1. (11-20)-oriented CuInO2 surface in R3m, #160, 6.9-Å-thick slab: DFT-PBEsol specific surface energy 0.77 J m⁻²
2. YNbO4 in P2/c, (010) surface, 10.8 Å film: DFT-r2SCAN conduction band minimum below the vacuum level 3.75 eV
3. SnPbSi3Ge5 in P1, #1: DFT-PBEsol calculated VBM–CBM gap 0.18 eV
4. ordered W0.8Mo0.2N in Amm2, #38: DFT-PBEsol mean density of states in a window of roughly ±0.4 eV centred on EF 0.511 states/eV per atom
5. LaYO3 in P3m1, (11-20) surface, 7.6 Å film: DFT (LDA) ionization potential 4.53 eV
6. Na3Sn, (100)-oriented film, thickness of about 10 Å, with substitution of the outermost Na by La: DFT-PBEsol mean NN distance 3.205 Å, height difference Δz between the highest and lowest atoms 10.52 Å, distance from a substituent to the closest unsubstituted atom of the slab 3.134 Å
7. MgZn2Se3 in Imm2, (010) surface, 6.1 Å film: DFT-r2SCAN conduction band minimum below the vacuum level 3.69 eV
8. MgCd2Zn3O6 in C2, #5: DFT-PBE calculated largest gap near EF 0.559 eV, calculated energy gap between occupied and unoccupied states 0.559 eV
9. InAl3 in P63/mmc, (0001) surface, 12.8 Å film: DFT-PBE mean density of states in a window of roughly ±0.2 eV centred on EF 0.465 states/eV per atom
10. Y3In3AlGaN8 in Cm, #8: DFT (LDA) cell volume per atom 12.1 Å³ per atom
11. WSSe in R3m, sheet, 3 layers: SCAN (remark: doubtful) ionization potential 5.85 eV
12. Cd2Hg8S8TeSe in Pm: DFT-PBEsol unit cell dimension a 7.308 Å, lattice constant b 4.208 Å, unit cell dimension c 17.43 Å, density 7.173 g/cm³, mean NN distance 2.558 Å, β angle of the conventional unit cell 98.03 deg
13. ZrSi2 in Fddd, #70: DFT-PBE mean density of states in a window of roughly ±0.2 eV centred on EF 0.331 states/eV per atom
14. TiNbAlC in P-6m2, neutral C vacancy, 32-atom cell: DFT-PBEsol mean density of states in a window of roughly ±0.4 eV centred on EF 0.471 states/eV per atom
15. (010)-oriented Ge2BiSbTe5 surface in Cm, #8, 12.1-Å-thick slab: HSE06@PBE ionization potential 4.84 eV
16. KLi2PS4 in I-42m, neutral S-on-P antisite, 32-atom cell: optB86b-vdW M_tot per cell 0.925 Bohr magnetons, largest on-site spin moment 0.104 Bohr magnetons
17. (100)-oriented ThOs2Si2 surface in I4/mmm, #139, 4.2-Å-thick slab: PET-OMat-S (machine-learned potential) specific surface energy 2.14 J m⁻²
18. (100)-oriented D022 VAl3 surface, 9.4-Å-thick slab: DFT-r2SCAN mean density of states in a window of roughly ±0.2 eV centred on EF 0.592 states/eV per atom
19. ordered Sn0.5Si0.5O2 in P21, #4, P_O center (site 7 of 8), 1 out of 16: DFT-PBE substitutional energy 4.58 eV
20. (110)-oriented ZnTe surface, 17.5-Å-thick slab: HSE06@PBE ionization potential 5.67 eV; vs expt.: ionisation energy = 5.76 eV ((110) face)
21. GeSb2Se4 in R3m, #160: RPBE calculated direct band gap 0.391 eV
22. TaMoTe2Se2, ultrathin sheet: PBEsol+SOC (remark: doubtful) mean density of states in a window of roughly ±0.4 eV centred on EF 0.528 states/eV per atom
23. (11-20)-oriented ordered In0.5Ga0.5As0.5Sb0.5 surface in P3m1, #156, 6.5-Å-thick slab: DFT-PBE mean NN distance 2.600 Å, slab thickness d between the centres of the outermost atoms 5.188 Å, min. internuclear distance 2.489 Å
24. Ge2SiP3 in Cm, sheet, 2 layers: RPBE+D3 ionization potential 4.94 eV